Calculated properties

- GeSSe (space group I2_12_12_1, orthorhombic): PBEsol formation enthalpy -0.28 eV atom⁻¹
- MgPtCuIn (space group F-43m, cubic): LDA density of electronic states g(E) within roughly 0.2 eV on either side of the Fermi level 0.286 states/eV per atom, average Fermi velocity 11.45 10⁵ m/s
- Ti2Mo2C3 (space group C2/m, monoclinic), +2.25% (001) biaxial strain: PET-OMat-S (machine-learned potential) mean atomic volume 11.8 Å3/atom
- LiZnAs (lithium zinc arsenide) (space group R-3m, rhombohedral): r²SCAN+rVV10 calculated E_g (direct) 1.286 eV [measured: LiZnAs (F-43m): band gap = 1.5 eV (direct)]
- BaCd2AgZn (space group I4mm, tetragonal): HSE06 (remark: without LO-TO splitting) highest optical phonon frequency at Γ 128 1/cm
- OsSbS (space group P2_1/c, monoclinic): r2SCAN mean atomic volume 18.7 Å3/atom
- Rb2Na2TiSe4 (space group C222, orthorhombic): r²SCAN+D3(BJ) orientationally averaged electronic relative permittivity ε_r,∞ 3.599, long-wavelength refractive index n_∞ averaged over polarisation directions 1.897
- Rb2AuBr3Cl (space group Amm2, orthorhombic): HISS calculated band gap E_g 0.00 eV
- CaRh2TlSi (space group I4mm, tetragonal), at p = 5 GPa: OFR2 mean atomic volume 18.2 Å3/atom
- MgF2 (magnesium difluoride) (space group Pbcn, orthorhombic): PBEsol lowest optical phonon frequency at Γ (imaginary shown as negative) 140.6 1/cm, isotropic average of the lattice thermal conductivity tensor at 300 K 12.77 W/m-K, mean κ_lat of the monoisotopic crystal at T = 300 K 12.90 W/m-K [measured: MgF2 (P42/mnm): thermal conductivity = 14.6 W/(m K) (Kodak Irtran 1)]
- SrPb5Te6 (space group C2/m), on the lattice of SrCa5Te6: MACE-MPA-0 (machine-learned potential) lowest optical phonon frequency at Γ (imaginary shown as negative) 35.75 1/cm
- ordered BaRhSi1.5Ge1.5 (space group C2, monoclinic), -0.75% [001] uniaxial strain: PBEsol (remark: without LO-TO splitting) highest optical phonon frequency at Γ 350 1/cm
- Ta2Ti2Ir3Rh (space group Fmmm, orthorhombic): PBEsol bulk modulus B_0 263 GPa
- TaTiN2 (space group Pmn2_1, orthorhombic), in the TaWN2 lattice: PBEsol electron-phonon coupling parameter 0.753, electronic mean free path ℓ at 300 K 1.891 nm
- CaLa2VO6 (space group R-3, rhombohedral): HSE06 total magnetic moment per atom 0.10 Bohr magnetons per atom
- rammelsbergite (nickel diarsenide) (space group Pnnm, orthorhombic): r2SCAN theoretical density 7.099 g/cc, average nearest-neighbour interatomic distance 2.348 Å, a 4.746 Å, lattice constant b 5.770 Å, unit-cell parameter c 3.563 Å, mean distance d_avg of the 4 nearest atoms from the As site 2.394 Å [measured: density = 7.091 g/cm³ (rammelsbergite, X-ray density), a = 4.758, b = 5.795, c = 3.544 Å (diffraction, on the paper's own axes)]
- Ru2Si (space group I4/mmm, tetragonal), in the Pt2Si lattice: PBEsol density of electronic states g(E) within roughly 0.2 eV on either side of the Fermi level 1.247 states/eV per atom, average Fermi velocity 4.580 10⁵ m/s, isotropically averaged Drude plasma energy 7.284 eV, in-plane Drude plasma frequency 7.518 eV, Drude ħω_p (c-axis component) 6.794 eV, ρ × λ (directional average) 5.111 10⁻¹⁶ Ω m²
- YCoAl2 (space group Cmcm, orthorhombic): SevenNet-l3i5 (machine-learned potential) formation enthalpy -0.58 eV atom⁻¹
- Cr3Si-type Mo3Sn: r²SCAN-L formation enthalpy 0.07 eV atom⁻¹
- LaPt4Zn (space group P-6m2): SG4 formation enthalpy -0.74 eV atom⁻¹
- LaYMo2N6 (space group Amm2, orthorhombic), -1.5% (010) biaxial strain: PBEsol energy relative to the unstrained structure 4.113 meV per atom, half-trace of the in-plane stress tensor (compression negative) -3.120 GPa
- MoPd3Zn2 (space group P4/mmm, tetragonal): MACE-MPA-0 (machine-learned potential) shear modulus (VRH average) 71.36 GPa, Hill Young's modulus E_H 187.3 GPa, c11 278.8 GPa, c12 107.4 GPa, c13 131.5 GPa, c33 208.2 GPa
- WTe2 (space group P-6m2): rVV10 formation enthalpy 0.04 eV atom⁻¹ [measured: WTe2 (Pmn21): formation enthalpy = -38 kJ/mol, or -0.131 eV/atom (single crystal, 298.15 K, fluorine combustion calorimetry)]
- LiAl3 (space group Cmmm, orthorhombic): HSE06 mean atomic volume 16.4 Å3/atom
- BaAl (space group I4/mmm): r2SCAN calculated band gap E_g 0.00 eV
- V3B4 (space group Immm, orthorhombic), +1% [100] uniaxial strain: r2SCAN mean atomic volume 8.5 Å3/atom [measured: unstrained V3B4 (Immm): volume = 8.52 Å³/atom (diffraction)]
- PtIrSi (space group P4/nmm, tetragonal): r²SCAN+rVV10 formation enthalpy -0.49 eV atom⁻¹
- Hf5Pd3 (space group P4/mmm, tetragonal), in the Hf5Ni3 lattice: PBEsol lowest optical phonon frequency at Γ (imaginary shown as negative) 53.00 1/cm
- MgIn2Te4 (magnesium indium telluride) (space group I4/m, tetragonal): r2SCAN mean atomic volume 36.2 Å3/atom
- Hf3TaN4 (space group P-6m2, hexagonal): r2SCAN density of electronic states g(E) within roughly 0.2 eV on either side of the Fermi level 0.332 states/eV per atom
- Ag3SO4F (space group P-43m, cubic): r2SCAN mean atomic volume 13.8 Å3/atom
- SrZn2TeO6 (space group R-3, rhombohedral): r2SCAN average electron effective mass 0.39 m_0